At the MACE-MPA-0 (machine-learned potential) level, GaIn$_2$NSb$_2$(11$\bar{2}$0) (space group P3m1) (8.2-Å-thick slab) shows a surface energy of 0.15 J/m².

According to SOGGA, Nb2GeO6 (space group Cc) has a formation energy of -2.38 eV per atom.

At the HSE level, the (010) surface of Ag2Te3S (space group Cc) (18.1 Å film) shows an electron affinity of 4.15 eV.

At the r²SCAN+rVV10 level, Pd$_2$Co(001) (space group I4/mmm) (22.2-Å-thick slab) shows a work function of 4.79 eV.

At the RS-DDH level, a neutral O vacancy (site 4 of 8) in LiNb3O8 (space group P1) (36-atom cell) shows a calculated widest gap near the Fermi level of 3.302 eV, a calculated gap between filled and empty levels of 1.038 eV, a net spin moment of the cell of 2 μB and a largest spin moment on one atom of 0.395 μB. Measurements on undoped LiNb3O8 (P21/c) find a band gap of 3.76 eV (powder, diffuse reflectance).

According to HSE12s, Cu$_2$Pt(001) (space group I4$_1$/amd) (11.1-Å-thick slab) has a density of states within about 0.2 eV of the Fermi level of 0.270 states/eV per atom.

According to HSE, a Zr-on-Ca substitution in In$_2$CuCa (space group Cmcm) (1 out of 8) has a substitution energy of 1.13 eV.

At the r²SCAN level, an In-on-Ge substitution in Cu$_2$GeS$_3$ (space group Imm2) (1 out of 5) shows a density of states within about 0.4 eV of the Fermi level of 0.245 states/eV per atom.

According to GGA-PBEsol, Sc$_2$MgB$_6$ (space group P6/mmm) has a formation energy of -0.64 eV per atom.

According to r²SCAN, WTa$_8$(100) (space group I4/mmm) (19.6-Å-thick slab) has a surface energy of 2.69 J/m².

At the GGA-PBEsol level, a (110) film of MnCoPtGa (about 8 Å thick, with Ir for the outermost Co) shows a calculated band gap of 0.00 eV.

According to HSE, Al$_3$Au$_2$RhZrHf$_2$(010) (space group Amm2) (17.4-Å-thick slab) (remark: doubtful: it includes the strain energy of another functional's geometry) has a surface energy of 2.03 J/m².

At the HSE level, Sc$_5$SbTe$_5$ (space group P$\bar{1}$) shows a density of states within about 0.4 eV of the Fermi level of 0.338 states/eV per atom.

At the HISS level, Ca6NiAs2 (space group P-62m) shows a density of states within about 0.2 eV of the Fermi level of 0.453 states/eV per atom.

According to HSE, the (100) surface of Ta2WMo6 (space group C2/m) (12.2 Å film) has a work function of 3.89 eV.

At the mBEEF level, Ni$_2$ZrSi$_2$ (space group I4/mmm) (remark: doubtful: it includes the strain energy of another functional's geometry) shows a formation energy of -0.81 eV per atom.

At the HSE level, Al$_2$BAs$_3$ (space group I$\bar{4}$m2) shows a calculated widest gap near the Fermi level of 1.529 eV and a calculated gap between filled and empty levels of 1.529 eV.

At the GGA-PBEsol level, the (100) surface of AgCu (space group P4/nmm) (7.1 Å film) shows a work function of 4.29 eV.

According to vdW-DF3-opt2, W$_3$V$_3$Ge$_2$(10$\bar{1}$0) (space group R32) (7.9-Å-thick slab) has a work function of 4.45 eV.

At the r²SCAN+rVV10 level, Y2Ni12P7 (space group P-6) shows a density of states within about 0.4 eV of the Fermi level of 0.503 states/eV per atom.

At the HSE level, a neutral Si-on-Sn antisite (site 1 of 7) in Sn$_7$SiGe$_8$ (space group P1) (32 atoms per supercell, pure elements as reference) (remark: doubtful: it includes the strain energy of another functional's geometry) shows a formation energy of 0.38 eV.

At the LDA level, AgIBr$_2$(100) (space group C2/m) (7.4-Å-thick slab) shows an electron affinity of 5.28 eV.

According to HSE, the (010) surface of V2Ti2O7 (space group P-1) (15.0 Å film) has a magnetic moment of 0.36 μB per atom.

At the HSE level, InNiCoHf(110) (space group F$\bar{4}$3m) (8.7-Å-thick slab) (remark: doubtful) shows a work function of 4.39 eV.

At the r²SCAN level, the (010) surface of Au2Ag7Ga2 (space group C2/m) (12.0 Å film) shows a mean distance to the nearest neighbour of 2.644 Å, a distance between the film's outermost nuclei of 11.45 Å and a shortest distance between two atoms of 2.525 Å.

At the PBEsol+D3 level, the (110) surface of BaCaZnIn (space group F-43m) (13.9 Å film) (remark: doubtful) shows a density of states within about 0.2 eV of the Fermi level of 0.911 states/eV per atom.

At the GGA-PBEsol level, Ta4TiPt3 (space group Cmmm) shows a density of states within about 0.4 eV of the Fermi level of 0.785 states/eV per atom and an energy of mixing from Ta5Pt3 and Ti5Pt3 in the Cmmm structure of -0.193 meV/atom.

At the PET-OMat-S (machine-learned potential) level, FeVTa (space group Imma) shows a shear modulus (Hill average) of 75.73 GPa, a Young's modulus (Hill average) of 201.3 GPa, a Poisson's ratio (Hill average) of 0.329, a longitudinal speed of sound in a polycrystal of 5.098 km/s, a transverse speed of sound in a polycrystal of 2.575 km/s and an elastic Debye temperature of 357.1 K.

According to r²SCAN, the (100) surface of AuCuZn2 (space group Pmmn) (11.0 Å film) has a calculated band gap of 0.00 eV.

At the r²SCAN level, the (100) surface of HfTiN2 (space group C2/m) (4.6 Å film) shows a density of states within about 0.2 eV of the Fermi level of 0.647 states/eV per atom.

According to r²SCAN, ZrScN$_2$(110) (space group P4/mmm) (6.8-Å-thick slab) has a surface energy of 1.53 J/m².

According to r²SCAN+SOC, a S-on-N substitution (site 4 of 4) in In$_5$N$_4$P (space group Cm) (1 out of 12) has a density of states within about 0.4 eV of the Fermi level of 0.087 states/eV per atom.